Simulation summary

DFT (r2SCAN) run on InAl3N4 (Cm), +3% uniaxial strain along [010] finished: volume per atom = 11.8 Å^3/atom
DFT-LDA run on Ag3CuPd2Sn2 (Pm) (remark: doubtful: it includes the strain energy of another functional's geometry) finished: E_form = -0.19 eV per atom
SevenNet-l3i5 (machine-learned potential) run on In2GeSiO7 (Cm), -2% (010) biaxial strain finished: total energy per atom referenced to zero strain = 5.612 meV/atom, mean in-plane stress σ∥ (positive = tensile) = -3.384 GPa
DFT (PBE) run on aluminum diboride (AlB2) (P6/mmm) finished: minimum optical phonon frequency ω_min at the Γ point (imaginary modes negative) = 289.1 1/cm
rigid-ion Morse (force field) run on cassiterite (tin dioxide), uniaxial [001] strain of +1.5% finished: volume per atom = 12.0 Å^3/atom; vs observed: unstrained SnO2 (P42/mnm): volume = 11.92 Å³/atom (diffraction)
HSE06@PBE run on SnGeSi4N8 (Pm) finished: calculated VBM–CBM gap = 4.07 eV
DFT (PBE) run on alpha-bismuth finished: volume per atom = 36.9 Å^3/atom; vs observed: volume = 35.38 Å³/atom (diffraction)
DFT (PBEsol) run on GaVC2 (P3m1), +2% (0001) biaxial strain (remark: doubtful: the average over energy may be far from the value at the Fermi level itself, and can even change the other way) finished: average DOS within approximately ±0.4 eV of the Fermi level = 0.375 states/eV per atom
GFN1-xTB (tight binding) run on Mo4S3Se4Te (Pm) (remark: doubtful: it relaxed to a cell whose proportions differ from the given one's by over 8%; without LO-TO splitting) finished: top zone-centre optical mode = 362 1/cm
GLLB-SC run on InGaTe2, sheet finished: calculated VBM–CBM gap = 2.27 eV
rVV10 run on GeBiGa3Te7 (P3m1), +1.5% biaxial strain parallel to (0001), zero out-of-plane strain finished: total energy per atom referenced to zero strain = 3.684 meV/atom, mean in-plane stress σ∥ (positive = tensile) = 1.236 GPa
DFT (r2SCAN) run on Mg3Be3Zn2S8 (C2/m) finished: E_form = -1.03 eV per atom
PET-OMat-S (machine-learned potential) run on CdHgS2 (P-4m2) finished: K0 = 51 GPa
rigid-ion Morse (force field) run on Mg2SnSiO6 (R3), +1.5% biaxial strain in the (0001) plane finished: volume per atom = 10.5 Å^3/atom
DFT (PBEsol) run on nickel oxide (NiO) (Cmc2_1) finished: net spin moment = 0.00 μ_B/atom
DFT (PBEsol) run on NbMoN2 (P-6m2), at 15 GPa finished: change in cell volume = -3.892 %
DFT (PBEsol) run on SrCaZr2O6 (I-42m), uniaxial [001] strain of -2% finished: avg. transverse strain εT = 0.579 %
DFT (PBEsol) run on vacancy-ordered double perovskite cesium hexachloroplatinate finished: lattice constant a = 10.20 Å, ρ = 4.221 g/cm^3, average distance from each atom to its closest neighbor = 2.609 Å; vs observed: a = 10.19 Å (powder), density = 4.197 g/cm³
HSE06@PBE run on PbSnO2 (P4/nmm) finished: calculated minimum direct band gap = 2.387 eV
RPBE run on MnFePtNi (Pmm2) (remark: doubtful: it includes the strain energy of another functional's geometry) finished: E_form = -0.19 eV per atom
DFT (PBEsol) run on SrSc2HfO6 (Imm2), at p = 16 GPa finished: volume per atom = 11.4 Å^3/atom
SevenNet-l3i5 (machine-learned potential) run on HfMoN2 (P-3m1), -1.6% biaxial strain in the (11-20) plane finished: volume per atom = 11.1 Å^3/atom
DFT (PBE) run on BiSbSeTe2, sheet, in-plane uniaxial ε = +0.8%, ⊥ shortest lattice translation finished: total energy per atom referenced to zero strain = 0.366 meV/atom, uniaxial stress as force per unit width (positive for tension) = 0.462 N/m
WC run on InGaAlP3 (P3m1) finished: calculated VBM–CBM gap = 1.05 eV